DFT results

HSE06@PBE predicts that a neutral Ge vacancy in α-quartz GeO2 (P3121) (27-atom cell) has a calculated largest eigenvalue gap in the neighborhood of the Fermi level of 1.168 eV, a calculated gap between the highest occupied and lowest unoccupied levels of 0.805 eV, a net magnetic moment of the simulation cell (spin only) of 4 μ_B and a highest spin magnetic moment among all atomic sites of 0.611 μ_B. In experiments on undoped GeO2 (hexagonal, quartz type, P3121), the band gap is 6.6 eV.
HSE03 predicts that substitutional Ag on the Cu site in MnCuO2 (P-1, triclinic) (1 in 8) has a calculated largest eigenvalue gap in the neighborhood of the Fermi level of 1.780 eV, a calculated gap between the highest occupied and lowest unoccupied levels of 1.780 eV, a net magnetic moment of the simulation cell (spin only) of 0.000 μ_B and a highest spin magnetic moment among all atomic sites of 3.734 μ_B.
HSE06@PBE gives substitutional Ge on the Sn site (next to 5 S and 1 Se) in a sheet of ordered SnS1.5Se0.5 (1 in 12) a calculated largest eigenvalue gap in the neighborhood of the Fermi level of 1.611 eV and a calculated gap between the highest occupied and lowest unoccupied levels of 1.611 eV.
vdW-DF-C09 predicts that neutral Al on the Ga site (site 1 of 5) in AlGa5N6 (Cm, monoclinic) (36-atom cell) has a calculated largest eigenvalue gap in the neighborhood of the Fermi level of 2.218 eV and a calculated gap between the highest occupied and lowest unoccupied levels of 2.218 eV.
HSE predicts that a neutral Zn vacancy defect (site 1 of 4) in ordered ZnS0.75Se0.25 (P3m1, trigonal) (32-atom cell) (remark: doubtful: the moment doesn't fit the electron count, so bands are partly filled on this k-mesh) has a calculated largest eigenvalue gap in the neighborhood of the Fermi level of 2.923 eV, a calculated gap between the highest occupied and lowest unoccupied levels of 0.000 eV, a net magnetic moment of the simulation cell (spin only) of 1 μ_B and a highest spin magnetic moment among all atomic sites of 0.207 μ_B.
HSE gives Al2GaP2As (P3m1, trigonal) a calculated largest eigenvalue gap in the neighborhood of the Fermi level of 1.887 eV and a calculated gap between the highest occupied and lowest unoccupied levels of 1.887 eV.
HSE06@PBE predicts that In3Ga4P7 (P1) has a calculated largest eigenvalue gap in the neighborhood of the Fermi level of 1.945 eV and a calculated gap between the highest occupied and lowest unoccupied levels of 1.945 eV.
HSE gives ordered Ge0.625Si0.375 (P1, triclinic) a calculated largest eigenvalue gap in the neighborhood of the Fermi level of 1.109 eV and a calculated gap between the highest occupied and lowest unoccupied levels of 1.109 eV.
GGA-PBE gives a sheet of BiSb3SeTe5 a calculated largest eigenvalue gap in the neighborhood of the Fermi level of 0.645 eV and a calculated gap between the highest occupied and lowest unoccupied levels of 0.645 eV.
GGA-PBEsol gives a neutral Al vacancy defect in Al2KRbF8 (Cmmm, orthorhombic) (24-atom cell) a calculated largest eigenvalue gap in the neighborhood of the Fermi level of 5.153 eV and a calculated gap between the highest occupied and lowest unoccupied levels of 1.103 eV.
HSE06@PBE gives neutral Sn on the Ge site in SnMg2GeO6 (R3, rhombohedral) (40-atom cell) a calculated largest eigenvalue gap in the neighborhood of the Fermi level of 4.605 eV and a calculated gap between the highest occupied and lowest unoccupied levels of 4.605 eV.
HSE predicts that Mg2CaAs2 (P-3m1, trigonal) has a calculated largest eigenvalue gap in the neighborhood of the Fermi level of 1.868 eV and a calculated gap between the highest occupied and lowest unoccupied levels of 1.868 eV.
PBE0@PBE predicts that substitutional In on the Zn site in ordered Mg0.5Zn0.5Se (P3m1, trigonal) (1 in 9) has a calculated largest eigenvalue gap in the neighborhood of the Fermi level of 1.939 eV, a calculated gap between the highest occupied and lowest unoccupied levels of 0.427 eV and a highest spin magnetic moment among all atomic sites of 0.093 μ_B.
r²SCAN predicts that ordered PbSe0.2Te0.8 (I4/mmm, tetragonal) has a calculated largest eigenvalue gap in the neighborhood of the Fermi level of 0.804 eV and a calculated gap between the highest occupied and lowest unoccupied levels of 0.804 eV.
HSE03 gives AlGaIn2O6 (P-6m2, hexagonal) a calculated largest eigenvalue gap in the neighborhood of the Fermi level of 3.530 eV and a calculated gap between the highest occupied and lowest unoccupied levels of 3.530 eV.
PBEsol0 predicts that a neutral Si vacancy defect (site 2 of 4) in ordered Si0.5Ge0.5 (P3m1, trigonal) (32-atom cell) (remark: doubtful: the cell, or its vacuum, may be too small for this result) has a calculated largest eigenvalue gap in the neighborhood of the Fermi level of 1.157 eV and a calculated gap between the highest occupied and lowest unoccupied levels of 1.157 eV. Measurements on Si0.5Ge0.5 (alloy, amorphous) find an optical gap of 1.45 eV (film, hydrogenated a-Si,Ge:H, about 50 at.% Ge, glow discharge, Tauc plot).
GGA-PBE gives substitutional Cl on the O site in MgO (1 in 27) a calculated largest eigenvalue gap in the neighborhood of the Fermi level of 4.152 eV and a calculated gap between the highest occupied and lowest unoccupied levels of 0.000 eV. When undoped MgO (Fm-3m) is measured, the band gap is 7.83 eV.
HSE predicts that a neutral P vacancy defect (site 1 of 5) in ordered In0.8Al0.2P (Cm, monoclinic) (30-atom cell) has a calculated largest eigenvalue gap in the neighborhood of the Fermi level of 0.450 eV and a calculated gap between the highest occupied and lowest unoccupied levels of 0.000 eV. In experiments on In0.8Al0.2P (P63mc), the band gap is 1.8 eV (nanostructure, 300 K, broad cathodoluminescence peak assigned to the shell).
GGA-PBE predicts that a neutral Si vacancy (site 2 of 2) in SnSi2C3 (P3m1) (24-atom cell) has a calculated largest eigenvalue gap in the neighborhood of the Fermi level of 0.594 eV and a calculated gap between the highest occupied and lowest unoccupied levels of 0.314 eV.
HSE06@PBE predicts that a neutral Ga-on-Al antisite (site 1 of 2) in InGaAl2N4 (Pm) (32-atom cell) has a calculated largest eigenvalue gap in the neighborhood of the Fermi level of 3.000 eV and a calculated gap between the highest occupied and lowest unoccupied levels of 3.000 eV.
RPBE gives Nb2Li16N8O (R-3, rhombohedral) a calculated largest eigenvalue gap in the neighborhood of the Fermi level of 3.495 eV and a calculated gap between the highest occupied and lowest unoccupied levels of 3.495 eV.
LAK gives Al substituting for Cd (site 4 of 5) in MgCd5S3Te3 (Pm) (20% Al) a calculated largest eigenvalue gap in the neighborhood of the Fermi level of 1.337 eV and a calculated gap between the highest occupied and lowest unoccupied levels of 0.000 eV.
r2SCAN0 gives ZrTiO4 (I-4m2) (under -1% of biaxial strain in the (001) plane) a calculated largest eigenvalue gap in the neighborhood of the Fermi level of 5.003 eV and a calculated gap between the highest occupied and lowest unoccupied levels of 5.003 eV. Measurements on unstrained ZrTiO4 (alloy, Pbcn) find a band gap of 3.65 eV (diffuse reflectance at room temperature).
HSEsol gives substitutional Nb on the Hf site in HfZrGeTiO8 (I-4, tetragonal) (1 in 4) a calculated largest eigenvalue gap in the neighborhood of the Fermi level of 2.883 eV, a calculated gap between the highest occupied and lowest unoccupied levels of 1.890 eV, a net magnetic moment of the simulation cell (spin only) of 1 μ_B and a highest spin magnetic moment among all atomic sites of 0.552 μ_B.